Calculated properties

Formula, Symmetry, System, Functional, Remark, Result, measured
VTiO4, "R-3m, #166", -, BLYP, doubtful: it includes the strain energy of another functional's geometry, formation energy per atom -2.56 eV atom⁻¹, -
CoNi2Si6, Immm, -1% biaxial strain in the (001) plane, PBEsol, -, DOS near E_F (about ±0.2 eV) 0.134 states/eV per atom, -
Co2Si, P63/mmc, at 4 GPa, PET-OMAD-S (machine-learned potential), -, atomic volume 10.1 A^3/atom, Co2Si (Pnma) at ambient pressure: volume = 10.89 Å³/atom (diffraction)
AlGaIn2Se6, "Cm, #8", -, PBEsol, -, atomic volume 24.0 A^3/atom, -
rutile TiO2, P42/mnm, -, PBEsol, doubtful, low-frequency dielectric constant 443.4, "static permittivity = 85 (rutile, ceramic)"
gray antimony (Sb), -, +1% uniaxial strain along [11-20], r2SCAN, -, atomic volume 31.7 A^3/atom, unstrained Sb (R-3m): volume = 30.20 Å³/atom (diffraction)
ZnHgMgTe3, "Cm, #8", -, PBEsol+D3, -, hole effective mass m_h* harmonically averaged over directions 0.182 m_0, -
AlGa3O6, "Cm, #8", -0.5% biaxial strain in the (010) plane, GFN1-xTB (tight binding), -, strain energy 0.430 meV per atom; average of the two in-plane principal stresses (tension taken as positive) -1.251 GPa, -
Hg2SeTe, "P3m1, #156", +2% uniaxial strain along [11-20], SevenNet-0 (machine-learned potential), -, atomic volume 34.1 A^3/atom, -
InAgNi2, "P-6m2, #187", "+3% biaxial strain in the (0001) plane, other dimensions held", PBEsol, -, average nearest-neighbor distance ⟨d_NN⟩ 2.607 Å; smallest first-neighbour distance of indium 2.629 Å; largest In–ligand distance in the first coordination shell 3.355 Å, -
Co3RhFe4, "P4/mmm, #123", "-3.6% biaxial strain in the (001) plane, other dimensions held", MACE-MPA-0 (machine-learned potential), -, strain energy 47.27 meV per atom; average of the two in-plane principal stresses (tension taken as positive) -18.07 GPa, -
hexagonal-diamond Ge, "P6_3/mmc, #194", -, Tersoff (force field), without LO-TO splitting, highest phonon wavenumber at q = 0 (without LO–TO splitting) 330 cm^-1, "highest zone-centre phonon = 299 cm⁻¹ (4-layer polytype, powder, Raman)"
rhombohedral Al4C3, "R-3m, #166", "+3% biaxial strain in the (0001) plane, other dimensions held", SCAN, -, strain energy 27.17 meV per atom; average of the two in-plane principal stresses (tension taken as positive) 12.14 GPa, -
GaIn2P3, "Cm, #8", -, PBE, -, bulk modulus B 64 GPa, -
Ca2SSe, "P-6m2, #187", -, LDA, -, lowest Γ-point phonon frequency excluding acoustic modes (imaginary reported as negative) 101.0 cm^-1, -
AlH2F, "P4/mmm, #123", -, PBEsol, -, atomic volume 10.5 A^3/atom, -
Fe10NdSi2, "Immm, #71", -, PBE, -, formation energy per atom -0.21 eV atom⁻¹, -
SiPb, "I-4m2, #119", -, PET-OMat-S (machine-learned potential), -, formation energy per atom 0.57 eV atom⁻¹, -
Be2C, "Fm-3m, #225", +1.6% biaxial strain in the (110) plane, LDA, -, strain energy 4.994 meV per atom; average of the two in-plane principal stresses (tension taken as positive) 8.717 GPa, -
GeBiSbTe4, R3m, -, LDA, -, bulk modulus B 42 GPa, -
Ni4GeSi3, "R3, #146", +2.4% uniaxial strain along [1-100], MACE-MPA-0 (machine-learned potential), -, atomic volume 11.7 A^3/atom, -
AuAg7, Pmm2, -, MACE-MPA-0 (machine-learned potential), without LO-TO splitting, highest phonon wavenumber at q = 0 (without LO–TO splitting) 145 cm^-1, -
GaInAsSb, "R3m, #160", -2% biaxial strain in the (0001) plane, PBE, -, DOS near E_F (about ±0.2 eV) 0.135 states/eV per atom; strain energy 6.986 meV per atom; average of the two in-plane principal stresses (tension taken as positive) -1.851 GPa, -
CuBr, -, sheet, HSE06, -, CBM depth below vacuum 3.12 eV, -
HfSi5C6, "P3m1, #156", -, PBEsol, -, formation energy per atom -0.16 eV atom⁻¹, -
V2Ti2Si3Ge, "Pm, #6", "+2% uniaxial strain along [010], other dimensions held", PBE, -, DOS near E_F (about ±0.2 eV) 0.756 states/eV per atom; strain energy 4.189 meV per atom; uniaxial stress σ (positive in tension) 4.683 GPa, -
MnK3Cs6Sb4, "P6_3/mmc, #194", -, PBE, -, formation energy per atom -0.35 eV atom⁻¹, -
CuRh2, "I4/mcm, #140", -, LDA, -, DOS near E_F (about ±0.2 eV) 1.764 states/eV per atom; spin polarisation near the Fermi level 4.95 %; largest atomic spin magnetic moment 0.606 μB, -
AgCo, "Pm-3m, #221", -, PBEsol, -, atomic volume 13.6 A^3/atom, -
GaTa3, "Pm-3n, #223", -, BLYP, without LO-TO splitting, highest phonon wavenumber at q = 0 (without LO–TO splitting) 208 cm^-1, -
WSbO5, "Pnma, #62", -, SevenNet-l3i5 (machine-learned potential), -, lowest Γ-point phonon frequency excluding acoustic modes (imaginary reported as negative) -110.5 cm^-1, -
AuNa5Sb2, "R-3m, #166", -, MACE-MPA-0 (machine-learned potential), -, second-order elastic constant C44 3.35 GPa; VRH Poisson's ratio 0.350, -